| Formula | Symmetry | Case | experiment | Theory | Volume [Å^3/atom] |
|---|---|---|---|---|---|
| w-indium nitride | - | - | volume 15.39 Å³/atom (diffraction) | rSCAN | 15.6 |
| Ge1 Si1 | P-3m1 | uniaxial strain ∥ [0001]: +3.6% | - | GFN1-xTB (tight binding) | 23.6 |
| MoSi2-type Ti2Pd | - | - | volume 16.00 Å³/atom (diffraction) | DFT (LDA) | 15.1 |
| antifluorite lithium telluride | - | - | volume 22.93 Å³/atom (diffraction) | DFT-r2SCAN | 23.1 |
| F6 K1 Mg2 Rb1 | Fm-3m | - | - | PBE+D4 | 13.8 |
| B1 hafnium carbide | - | P = 4 GPa | - | PET-MAD-S 1.6 (machine-learned potential) | 12.3 |
| AlB2-type zirconium diboride | - | P = 10 GPa | ZrB2 (P6/mmm) at ambient pressure: volume 10.18 Å³/atom (diffraction) | DFT (LDA) | 9.6 |
| zinc-blende BeS | F-43m | - | - | PET-OMat-S (machine-learned potential) | 14.5 |
| As1 In2 N1 | P-4m2 | - | - | DFT-r2SCAN | 21.4 |
| rock-salt CaSe | Fm-3m | - | - | DFT (LDA) | 24.3 |
| Ga2 N4 Sc1 Y1 | P4mm | - | - | DFT-PBEsol | 11.4 |
| RuO2 | P42/mnm | +1.5% biaxial strain in the (001) plane | unstrained RuO2 (P42/mnm): volume 10.46 Å³/atom (diffraction) | PET-MAD-S 1.6 (machine-learned potential) | 10.6 |